{"compound": "B2 YZn", "method": "GGA-PBEsol", "crystal density [g cm⁻³]": 5.874, "mean NN distance [Å]": 3.048, "a-axis length [Å]": 3.520, "avg. NN distance at the Y site (8 neighbors) [Å]": 3.048, "experiment": "a = 3.577 Å (CsCl type, 298 K)"}
{"compound": "CSi3O8", "space_group": "C2/m", "method": "GW (G₀W₀@PBEsol)", "calculated band gap [eV]": 5.13}
{"compound": "Ru1 Si2", "space_group": "Fm-3m, #225", "method": "CHGNet 0.3.0 (machine-learned potential)", "remark": "without LO-TO splitting", "highest optical phonon frequency at Γ [1/cm]": 126}
{"compound": "CuAu-ordered Ga0.5Al0.5N", "system": "-1.5% biaxial strain in (110), no Poisson relaxation", "method": "GGA-PBE", "total energy per atom referenced to zero strain [meV atom⁻¹]": 6.762, "average of the two in-plane principal stresses (tension taken as positive) [GPa]": -6.492}
{"compound": "Hf1 N2 Ru1", "space_group": "P-6m2, #187", "system": "in the unit cell of HfZrN2", "method": "PW91", "electronic DOS in a window of about ±0.2 eV centered on the Fermi energy [states/eV per atom]": 0.903}
{"compound": "P2 W1", "space_group": "C2/m, #12", "method": "MACE-MPA-0 (machine-learned potential)", "enthalpy of formation [eV atom⁻¹]": -0.39}
{"compound": "C2 Hf1 Si1 Ta2", "space_group": "P-3m1, #164", "system": "at 10 GPa", "method": "GGA-PBEsol", "electronic DOS in a window of about ±0.2 eV centered on the Fermi energy [states/eV per atom]": 0.547}
{"compound": "Hf2TiS3Se3", "space_group": "P3m1", "method": "MACE-MPA-0+D3(BJ) (machine-learned potential)", "bulk modulus K [GPa]": 40}
{"compound": "cubic Cs2AgInCl6", "method": "GGA-PBEsol", "average volume per atom [A^3/atom]": 28.0, "experiment": "volume = 28.68 Å³/atom (213 K, diffraction)"}
{"compound": "C6 Si5 Sn1", "space_group": "C2, #5", "system": "at 10 GPa", "method": "HSE06@PBE", "calculated band gap [eV]": 2.29}
{"compound": "Ge4 Pd1 Pt3", "space_group": "Pm, #6", "system": "uniaxial strain ∥ [010]: -1%", "method": "r²SCAN", "electronic DOS in a window of about ±0.2 eV centered on the Fermi energy [states/eV per atom]": 0.244, "total energy per atom referenced to zero strain [meV atom⁻¹]": 0.687, "stress along the uniaxial loading direction (positive for tension) [GPa]": -1.336}
{"compound": "Ag1 Cu3 O2", "space_group": "R-3m, #166", "method": "B3LYP", "calculated lowest direct band-gap energy E_dir [eV]": 2.327}
{"compound": "C54-TiSi2", "system": "uniaxial strain ∥ [010]: -2.4%", "method": "GGA-PBE", "maximum first-shell Si–neighbour separation r_max [Å]": 2.786, "average transverse strain [%]": 0.165}
{"compound": "Hf2 N4 Nb1 Ti1", "space_group": "Cmmm, #65", "system": "+1% biaxial strain parallel to (001)", "method": "SevenNet-0 (machine-learned potential)", "total energy per atom referenced to zero strain [meV atom⁻¹]": 2.700, "average of the two in-plane principal stresses (tension taken as positive) [GPa]": 3.889}
{"compound": "B2 Ga1 P3", "space_group": "Cmc2_1, #36", "system": "+2.4% biaxial strain parallel to (100)", "method": "CHGNet 0.3.0 (machine-learned potential)", "average volume per atom [A^3/atom]": 14.6}
{"compound": "cubic Sr2MgWO6", "system": "+2.4% biaxial strain parallel to (001)", "method": "r²SCAN", "crystal density [g cm⁻³]": 6.198, "mean NN distance [Å]": 2.112, "minimum first-shell distance around O [Å]": 1.908, "maximum first-shell O–neighbour separation r_max [Å]": 2.115, "strain perpendicular to the (001) plane [%]": -1.438}
{"compound": "TiSSe", "space_group": "P3m1", "system": "on the lattice of HfSSe", "method": "optB88-vdW", "frequency of the lowest Γ-point optical mode (negative values denote imaginary frequencies) [1/cm]": 30.93}
{"compound": "ordered InGa0.5Al0.5O3", "space_group": "Cm, #8", "system": "+2% biaxial strain parallel to (001)", "method": "r²SCAN", "a-axis length [Å]": 12.38, "unit cell dimension b [Å]": 3.186, "unit-cell parameter c [Å]": 6.319, "crystal density [g cm⁻³]": 5.881, "mean NN distance [Å]": 1.948, "minimum first-shell distance around In [Å]": 2.008}
{"compound": "Ir1 Te2", "space_group": "P-3m1, #164", "system": "-0.75% biaxial strain parallel to (11-20)", "method": "rev-vdW-DF2", "average volume per atom [A^3/atom]": 25.5, "experiment": "unstrained Ir1 Te2 (C2): volume = 23.77 Å³/atom (100 K, diffraction)"}
{"compound": "rhombohedral Sb", "method": "GGA-PBE", "bulk modulus K [GPa]": 34, "experiment": "bulk modulus = 38.2 GPa (rhombohedral)"}
{"compound": "Ag3 K1 Se2", "space_group": "C2/m, #12", "system": "+3% biaxial strain in (010), no Poisson relaxation", "method": "revPBE+D3(BJ)", "remark": "doubtful: the gap is so narrow that the bands may be crossed or inverted", "calculated band gap [eV]": 0.06, "experiment": "unstrained Ag3 K1 Se2 (C2/m): band gap = 1.0 eV (powder, UV-vis spectroscopy)"}
{"compound": "Cd1 Cl4 Mn1", "system": "isolated sheet, uniaxial strain εyy = -2%, y in-plane and ⊥ shortest lattice vector", "method": "GGA-PBEsol", "magnetic moment per atom [μB/atom]": 0.83}
{"compound": "ZrNb2MoN4", "space_group": "P2/m", "system": "+1.6% uniaxial strain along [010]", "method": "GGA-PBEsol", "average volume per atom [A^3/atom]": 10.8}
{"compound": "δ-TaN", "method": "GGA-PBEsol", "remark": "doubtful", "electronic DOS in a window of about ±0.2 eV centered on the Fermi energy [states/eV per atom]": 0.377}
{"compound": "α-Si3N4", "system": "uniaxial strain ∥ [1-100]: +0.5%", "method": "GGA-PBEsol", "average volume per atom [A^3/atom]": 10.6, "experiment": "unstrained Si3N4 (P31c): volume = 10.49 Å³/atom (diffraction)"}
{"compound": "ordered In0.5Ga0.5As0.5Sb0.5", "space_group": "Pmm2, #25", "method": "PET-OMat-S (machine-learned potential)", "remark": "without LO-TO splitting", "highest optical phonon frequency at Γ [1/cm]": 210}
{"compound": "Pt3Hg", "space_group": "Pm-3m", "system": "-0.8% biaxial strain in the (111) plane", "method": "SCAN", "electronic DOS in a window of about ±0.2 eV centered on the Fermi energy [states/eV per atom]": 0.950, "mean Fermi velocity ⟨vF⟩ [10⁵ m/s]": 4.052, "total energy per atom referenced to zero strain [meV atom⁻¹]": 0.806, "average of the two in-plane principal stresses (tension taken as positive) [GPa]": -1.255}
{"compound": "GeSnN2", "space_group": "R-3m", "method": "SevenNet-l3i5 (machine-learned potential)", "enthalpy of formation [eV atom⁻¹]": 0.54}
{"compound": "Se1 V1", "space_group": "P6_3/mmc, #194", "method": "GGA-PBEsol", "remark": "not the ground state", "average volume per atom [A^3/atom]": 16.8, "experiment": "volume = 16.59 Å³/atom (diffraction)"}
{"compound": "ordered GeSe0.5Te0.5", "system": "isolated sheet, under an in-plane biaxial strain of +1%", "method": "rev-vdW-DF2", "remark": "doubtful", "conduction-band effective mass [m_0]": 0.17}
{"compound": "ordered In0.5Ga0.25Al0.25Sb0.25As0.75", "space_group": "Pmm2, #25", "system": "uniaxial strain ∥ [010]: +1%", "method": "GGA-PBEsol", "remark": "doubtful: the gap is so narrow that the bands may be crossed or inverted", "calculated band gap [eV]": 0.13}
{"compound": "Ba2 O6 Ru1 Sn1", "space_group": "P4/mmm, #123", "system": "in the unit cell of Sr2RuSnO6", "method": "GGA-PBE", "electronic DOS in a window of about ±0.2 eV centered on the Fermi energy [states/eV per atom]": 0.333, "spin polarization near the Fermi level [%]": 2.72, "maximum local spin moment [μB]": 0.856}